Simulation summary

| Compound | Space group | experimental value | Method | Volume per atom [A^3/atom] |
|---|---|---|---|---|
| tetragonal Ba$_{2}$SnO$_{4}$ | P4/mmm, no. 123 | Ba2SnO4 (I4/mmm): volume = 16.17 Å³/atom (diffraction) | r2SCAN | 16.4 |
| monoclinic Sr$_{2}$CdIrO$_{6}$ | P2$_{1}$/c, no. 14 | - | r2SCAN | 13.6 |